Simulation summary

At the DFT-r2SCAN level, Pd<sub>9</sub>Ni<sub>5</sub>Ca<sub>18</sub>Li<sub>4</sub>N<sub>9</sub> in Pmmm shows a crystal density of 4.41 g/cm³, an energy above the lowest-energy combination of other phases of 39 meV/atom, an E<sub>coh</sub> of 3.97 eV/atom and a Fermi-level density of states of 0.21 per eV per atom. According to r²SCAN+rVV10, As<sub>2</sub>TeS<sub>2</sub> in P2<sub>1</sub>/c has a crystal density of 4.26 g/cm³, an energy above the lowest-energy combination of other phases of 44 meV/atom and an E<sub>coh</sub> of 3.04 eV/atom. According to r²SCAN+U, NiHf2O5 in C2/m has a crystal density of 8.66 g/cm³ and an energy above the lowest-energy combination of other phases of 65 meV/atom. At the DFT-r2SCAN level, CoBa<sub>2</sub>O<sub>4</sub> in P2<sub>1</sub>/c shows a G-modulus of 31 GPa and a Young's modulus of elasticity of 81 GPa. At the DFT-HSE06 level, PdGeF<sub>6</sub> in Fm-3m shows a largest atom-resolved magnetic moment of 1.53 μ_B, a magnetic polarization J of 0.00 T and an energy by which FM order is favored over the best competing order of -18 meV per magnetic atom. At the r²SCAN+rVV10 level, VKH<sub>3</sub> in Pm-3m shows a net spin moment of 0.00 μ_B/atom. According to r²SCAN+U, Fe<sub>7</sub>Co<sub>3</sub>SbO<sub>16</sub> in P6<sub>3</sub>mc has a calculated minimum vertical gap between the valence and conduction bands of 2.16 eV. At the derived from r²SCAN and from the RPA on formation and cohesion (on r²SCAN's orbitals) level, In<sub>2</sub>Ni in Fm-3m shows an absolute deviation of the functional's formation energy E<sub>f</sub> from the RPA value of 0.03 eV/atom. At the DFT-r2SCAN level, Fe4N in P-4m2 shows a heat of formation of 0.10 eV/atom. In experiments on Fe4N (Pm-3m), the formation enthalpy is -2.55 kcal/mol (298 K). At the DFT-r2SCAN level, Pd<sub>5</sub>CaC<sub>3</sub> in P-3 shows a volume per atom of 14.1 Å^3/atom. At the r²SCAN+rVV10 level, SbPS<sub>4</sub> (antimony thiophosphate) in P-1 shows a heat of formation of -0.27 eV/atom. According to r²SCAN+U, CuSO<sub>4</sub> (copper(II) sulfate) in Pnma has a volume per atom of 11.3 Å^3/atom. As measured, it has a volume of 11.36 Å³/atom (diffraction). At the r²SCAN+rVV10 level, IrSF in P4<sub>2</sub>mc shows a volume per atom of 14.5 Å^3/atom. According to r²SCAN+rVV10, TiCu<sub>2</sub>S<sub>3</sub> in Cc (no spin) has a heat of formation of -0.88 eV/atom. According to r²SCAN+rVV10, Au5SbS4 in P-1 has a crystal density of 7.97 g/cm³, an energy above the lowest-energy combination of other phases of 47 meV/atom and an E<sub>coh</sub> of 3.49 eV/atom. At the DFT-r2SCAN level, the (11-20) MnW<sub>6</sub>Nb<sub>2</sub> surface in P-3m1 shows an E<sub>vac</sub> − E<sub>F</sub> of 4.74 eV.